DFT results

HSEsol gives the (10-10) surface of Ti3Pd3Ge2Si (space group P-62m) (11.3 Å film) a vacuum work function of 3.71 eV.
r2SCAN gives ordered CdS$_{0.5}$Te$_{0.25}$Se$_{0.25}$ (space group I-4) an electron band mass of 0.11 m0.
HISS gives a slab model of the (100) surface of AlZn$_{2}$Mg$_{2}$ (ca. 13 Å thick, in the ordered crystal's own setting, outermost Mg sites occupied by Pb) a computed E$_{g}$ of 0.00 eV.
PBEsol predicts that the (010) surface of Mg2HgS3 (space group Fdd2) (12.1 Å film) has a surface energy per unit area of 0.45 J m-2.
HSE06 gives Sn$_{3}$Si$_{2}$CGe$_{4}$ (space group C2) a computed E$_{g}$ of 0.58 eV.
PBEsol gives CdSbO$_{2}$Cl (space group P2$_{1}$/m) a computed E$_{g}$ of 2.50 eV.
r2SCAN gives the (11-20) Ir₂BiO₆ surface (space group P-31m) (t_film = 7.9 Å) (remark: not the ground state) a computed E$_{g}$ of 0.00 eV.
r2SCAN gives a neutral tellurium-on-phosphorus antisite defect (Te$_{P}$) in La$_{6}$GeP$_{2}$Te$_{3}$ (space group P-1) (36 atoms/cell) an average outward movement of the atoms coordinating the defect site of 0.179 Å and a maximum change in position of a host atom of 0.202 Å.
EV93 gives a sheet of TaSn3S6Se2 (remark: doubtful) a vacuum work function of 4.93 eV.
HSE06 predicts that InZrSeS(11-20) surface (space group R3m) (5.4 Å thick layer) has a computed E$_{g}$ of 0.00 eV.
PBEsol gives tungsten at the niobium position (W$_{Nb}$) in beta-Nb$_{2}$C (1 of 18 replaced) a density of states within about 0.4 eV of the Fermi energy of 0.447 states/eV per atom.
LDA predicts that InPd$_{2}$(010) surface (space group Pnma) (10.4 Å thick layer) (remark: doubtful: it includes the strain energy of another functional's geometry) has a surface energy per unit area of 1.60 J m-2.
BEEF-vdW gives Y$_{5}$CaSe$_{6}$(010) surface (space group C2/m) (12.1 Å thick layer) a computed E$_{g}$ of 0.00 eV.
r2SCAN gives phosphorus at the oxygen position (P$_{O}$) in anticotunnite Li$_{2}$O (x_P = 25%) a unit-cell edge length a of 5.302 Å, a b-axis lattice constant of 2.936 Å, a length of lattice vector c of 7.371 Å, a ⟨d⟩ from the doped site to its 7 NNs of 2.590 Å and a ΔV/V (per-atom volumes) of 26.36 %.
r2SCAN predicts that PdCo$_{2}$(10-10) surface (space group P-62m) (7.8 Å thick layer) has a vacuum work function of 4.45 eV.
WC predicts that Pb$_{2}$O$_{3}$(001) surface (space group Pnma) (8.8 Å thick layer) has an ionisation energy of 5.01 eV.
r2SCAN predicts that SnInZr(001) surface (space group Cmcm) (6.2 Å thick layer) has an average nearest-neighbor distance of 2.968 Å, a film thickness measured between the outermost atomic centers of 4.367 Å and a minimum atomic pair distance r$_{min}$ of 2.898 Å.
PBEsol+DMFT predicts that a neutral silver-on-nickel antisite defect (Ag$_{Ni}$) (next to 6 Te) in AgNi$_{2}$Te$_{3}$ (space group P-3m1) (36 atoms/cell) has a long-time d-shell moment in the paramagnet (maximum over sites) of 0.021 μ_B and a largest instantaneous d-shell moment m$_{inst}$ of 0.994 μ_B.
r2SCAN+D3(BJ)+SOC predicts that a neutral gold-on-palladium antisite defect (Au$_{Pd}$) in AuPd$_{3}$P$_{8}$ (space group R-3) (24 atoms/cell) has a density of states within about 0.4 eV of the Fermi energy of 0.393 states/eV per atom.
SOGGA gives Rh$_{3}$Np (space group R-3m) (remark: doubtful: the cell isn't fully relaxed) a cell volume per atom of 15.3 Å³ per atom. In the lab, Rh3Np (Pm-3m) shows a volume of 16.41 Å³/atom (diffraction).
HSE06 gives a neutral lanthanum-on-iridium antisite defect (La$_{Ir}$) in IrCoLaGe$_{2}$ (space group I-4m2) (25 atoms/cell) a density of states within about 0.4 eV of the Fermi energy of 0.317 states/eV per atom.
LDA gives ordered Cd$_{0.2}$Hg$_{0.2}$Zn$_{0.6}$Se(100) surface (space group Imm2) (8.2 Å thick layer) an ionisation energy of 5.64 eV.
PET-OMAD-S (machine-learned potential) gives NiSrBaSbO$_{6}$ (space group F-43m) a Debye temperature (elastic) of 509.0 K.
PBEsol predicts that neutral interstitial tin (Sn$_{i}$) in Sn$_{8}$Co (space group P31m) (27 atoms/cell) has a density of states within about 0.4 eV of the Fermi energy of 0.462 states/eV per atom.
PBEsol predicts that a neutral silver-on-magnesium antisite defect (Ag$_{Mg}$) in Ag$_{5}$Y$_{2}$Mg (space group I4/mmm) (32-atom cell, μ$_{i}$ = μ$_{i}$(pure element)) has an E$_{form}$ of 0.37 eV.
PBEsol predicts that a neutral vacancy on the bismuth sublattice (V$_{Bi}$) (8-fold site) in Bi$_{3}$O$_{4}$Br (space group P4/mmm) (32-atom cell, μ$_{i}$ = μ$_{i}$(pure element)) has an E$_{form}$ of 6.07 eV.
r2SCAN gives Ga$_{3}$Co$_{2}$Ti$_{3}$(10-10) surface (space group P-62m) (5.7 Å thick layer) a density of states within about 0.2 eV of the Fermi energy of 0.697 states/eV per atom.
rVV10 gives a two-dimensional (2D) nanosheet of MoWZrS$_{6}$ (space group Cm) (layer count 2) a cleaving energy of 0.47 J m-2.
r2SCAN predicts that NiAgS$_{2}$ (space group P6$_{3}$/mmc) has a density of states within about 0.2 eV of the Fermi energy of 0.655 states/eV per atom.
HSE06+D3(BJ) gives a neutral vacancy on the indium sublattice (V$_{In}$) in InHS (space group P-1) (24 atoms/cell) (remark: doubtful) a computed widest DOS gap near the Fermi level E$_{F}$ of 0.963 eV.
r2SCAN+D4 predicts that a neutral vacancy on the phosphorus sublattice (V$_{P}$) (site 1 of 3) in Al$_{4}$B$_{3}$P$_{3}$As$_{4}$ (space group R3m) (56 atoms/cell) has a largest on-site spin moment of 0.094 μ_B.
M11-L predicts that La$_{4}$Ge$_{3}$ (space group I-43d) (remark: doubtful) has a density of states within about 0.4 eV of the Fermi energy of 0.455 states/eV per atom.